Formula	Symmetry	Case	Functional	Remark	Volume [Å3/atom]	observed
SrPtAs	No. 194	-	HSE12s	-	24	-
Al3PNSb	No. 156	-	r2SCAN	-	19	-
GaAl3N3P	P3m1	-	rVV10	-	14	-
ordered Si0.25Ge0.75O2	No. 81	-2.4% biaxial strain in the (001) plane	r2SCAN	-	15	-
HfCu5Al4	No. 123	-	PBEsol	-	14	-
Ca2LaC2	No. 166	-	r²SCAN+D3(BJ)	-	24	-
Ti3Zn2Ge	No. 123	-	SOGGA	-	15	-
GaAl2P3	P3m1	at 1.5 GPa	r2SCAN	-	20	-
ordered Cd0.25Zn0.75Se	No. 115	+0.75% biaxial strain in the (110) plane	HSE06	-	25	-
Pd2AgZn	No. 225	at 4 GPa	PBEsol	-	14	-
FeRh2In	No. 166	-	SevenNet-0 (machine-learned potential)	not the ground state	15	-
Mn2Ge	No. 194	-	r²SCAN+rVV10	-	14	-
Gd3GaO6	No. 8	-	r2SCAN	-	15	Gd3GaO6 (Cmc21): volume 13.90 Å³/atom (293 K, diffraction)
SrLaPt2Sb2	No. 164	-	HSE06	-	26	-
YCuMnGe2	No. 119	+0.75% uniaxial strain along [110]	HSE06	-	18	-
TaNbCuAl3	No. 160	-1% uniaxial strain along [1-100]	r2SCAN	-	15	-
InAlPAs	Pmm2	-0.75% uniaxial strain along [001]	r2SCAN	-	24	-
Co2PtNi	I4/mmm	-2% biaxial strain in the (100) plane	HISS	doubtful: the run may have ended in a false, metastable or unconverged electronic or spin state	13	-
SrCa2TeO6	No. 148	-	optPBE-vdW	-	15	-
ramsdellite titanium dioxide	-	-	PET-OMAD-S (machine-learned potential)	-	11	volume 11.43 Å³/atom (diffraction)
ScAgSe2	No. 113	-	PET-OMat-S (machine-learned potential)	-	22	-
Sc2Se2Te	Immm	+0.5% biaxial strain in the (100) plane	r2SCAN	-	27	-
CoInSi	No. 11	-	r2SCAN	-	15	-
Ni3Ga2Al	No. 164	-	SCAN+rVV10	-	12	-